Computed values

Calculations on AgNaCs2F6 (No. 139) with GGA-PBE (remark: doubtful) yield a hole mass (harmonic mean over directions) of 7.463 m_e. With revPBE, we obtain for the (100) surface of TiHfSi2 (No. 31) (7.4 Å film) (remark: doubtful: it includes the strain energy of another functional's geometry) a surface energy of 1.75 J/m². With MACE-MPA-0+D3(BJ) (machine-learned potential), we obtain for SnGeO4 (P21/m) (remark: doubtful) an energy of formation of -1.79 eV per atom. With GGA-PBE, we obtain for AlGaSc2S6 (No. 146) a hole mass (harmonic mean over directions) of 0.673 m_e. With r2SCAN+D3(BJ)-ATM, we obtain for the (110) surface of Mo (molybdenum) (19.9 Å film) a density of states within about 0.2 eV of the Fermi level of 0.648 states/eV per atom. Calculations on a neutral Zn vacancy in ZnCr2Se4 (Fd-3m) (28-atom cell, from the pure elements) with GGA-PBE yield a defect formation energy of 1.58 eV. With LDA, we obtain for the (010) surface of TaGeSi (No. 43) (8.7 Å film) a density of states within about 0.2 eV of the Fermi level of 0.815 states/eV per atom. With GGA-PBEsol, we obtain for Ag on the Cu site (AgCu) in AlCuSiSe4 (No. 5) (1 in 6) (remark: doubtful: it includes the strain energy of another functional's geometry) a substitution energy of 0.23 eV. Calculations on NbTaNa2O6 (No. 146) with WC yield an energy of formation of -2.64 eV per atom. With LDA, we obtain for the (101) surface of ZrO2 (P42/nmc) (5.9 Å film) a theoretical smallest direct gap of 3.792 eV. When ZrO2 (tetragonal, P42/nmc) is measured, the smallest direct gap is 5.87 eV (film, nanostructure, 5 nm layers in Al2O3 nanolaminate, Al2O3 absorption subtracted, optical transmission and reflection). With HSE06@PBE, we obtain for the (010) surface of monoclinic hafnium dioxide (5.2 Å film) a theoretical band gap of 3.46 eV. Experiment gives bulk HfO2 (P21/c) a band gap of 5.9 eV. Calculations on Ni3Pd (No. 47) with GGA-PBEsol yield a bulk modulus of 216 GPa. Calculations on vanadium on the W site in W2B (ditungsten boride) (No. 140) (1 in 16) with r²SCAN yield a lattice constant a of 5.548 Å, a lattice constant c of 4.740 Å, a mean distance from the doped site to its 15 nearest neighbours of 2.734 Å and a change in volume per atom of -0.869 %. With PET-OMat-S (machine-learned potential), we obtain for neutral interstitial Te (Te_i) in Sn2Hf2S7Te (No. 8) (24-atom cell, from the pure elements) a defect formation energy of 0.78 eV. With GGA-PBE, we obtain for Hf3Sb (No. 194) a lowest optical phonon at the zone centre (negative if imaginary) of 18.59 cm⁻¹. Calculations on the (11-20) surface of Zn2SSe (No. 160) (7.9 Å film) with GGA-PBE yield an ionization potential of 5.90 eV. Calculations on In on the Sn site (InSn) in half-Heusler SnPdZr (1 in 8) with AM05 yield a theoretical widest gap near the Fermi level of 0.475 eV and a theoretical gap between filled and empty levels of 0.000 eV. With LDA, we obtain for a sheet of CaCl2 (R-3m) (1 layer) an electron affinity of 2.64 eV. Calculations on Zr3TiGaAl3 (Pm) with GGA-PBE yield a volume of 18.5 Å³ per atom. Calculations on Sn2Pb2Cs2O7 (No. 147) with MACE-MPA-0 (machine-learned potential) yield an elastic constant C44 of 6.89 GPa, a Poisson's ratio (Hill average) of 0.299, a longitudinal speed of sound in a polycrystal of 2.727 km/s, a transverse speed of sound in a polycrystal of 1.461 km/s and an elastic Debye temperature of 167.6 K. Calculations on an atomically thin sheet of Sb2Se2Te (No. 160) (2 layers) with r2SCAN+rVV10 (remark: doubtful) yield an electron affinity of 5.15 eV. With GGA-PBEsol, we obtain for the (110) surface of ferroelectric sodium nitrite (5.9 Å film) an ionization potential of 5.71 eV. With r²SCAN, we obtain for In on the Mg site (InMg) (next to 3 S and 1 Se) in Mg2SSe (No. 160) (1 in 14) a net spin moment of the cell of 0.998 μB and a largest spin moment on one atom of 0.271 μB. Calculations on a neutral Ba vacancy defect (VBa) in tetragonal barium titanium oxide (30-atom cell) with AM05 (remark: doubtful: the moment doesn't fit the electron count, so bands are partly filled on this k-mesh) yield a net spin moment of the cell of 0.503 μB and a largest spin moment on one atom of 0.051 μB.